Ba4Ru3O10 (Cmce): theory against experiment

Bulk modulus: calculated: r2SCAN+D3 112 GPa; r2SCAN, Reuss's bound at 300 K 101 GPa; r2SCAN+rVV10 114 GPa; PBEsol 112 GPa; MACE-MPA-0 (machine-learned potential) 88.08 GPa; LDA 125 GPa; revPBE+D3 101 GPa; PBE0 108 GPa; optB86b-vdW 109 GPa; rVV10 105 GPa; HSE06 108 GPa; vdW-DF3-opt2 110 GPa; vdW-DF2 91.9 GPa; PBE 97.9 GPa | measured: 113.3 GPa (X-ray diffraction to 5.4 GPa)
Debye temperature: calculated: r2SCAN 365 K | measured: 317 K (polycrystal, calorimetric, heat capacity)